C15b SnCu4Mg / r²SCAN / unit-cell parameter a 6.989 angstrom / density ρ 7.727 g/cm3 / mean nearest-neighbour distance 2.607 angstrom; vs observed: a = 7.042 Å
Mg3ZnO4 (R-3m) / r²SCAN / unit-cell parameter a 2.983 angstrom / lattice parameter c 29.18 angstrom / density ρ 4.482 g/cm3 / mean nearest-neighbour distance 2.100 angstrom
tetragonal Ba2GeO4 (I4/mmm, #139) / r²SCAN / unit-cell parameter a 3.993 angstrom / lattice parameter c 13.04 angstrom / density ρ 6.568 g/cm3 / mean nearest-neighbour distance 2.153 angstrom; vs observed: Ba2GeO4 (orthorhombic, Pnma): density 5.71 g/cm³
Ti4IrAg (P4/mmm), at 8 GPa / r²SCAN / unit-cell parameter a 2.979 angstrom / lattice parameter c 10.49 angstrom / density ρ 8.771 g/cm3 / mean nearest-neighbour distance 2.708 angstrom / minimum first-shell distance around Ti 2.647 angstrom / longest Ti bond length in the first coordination shell 3.355 angstrom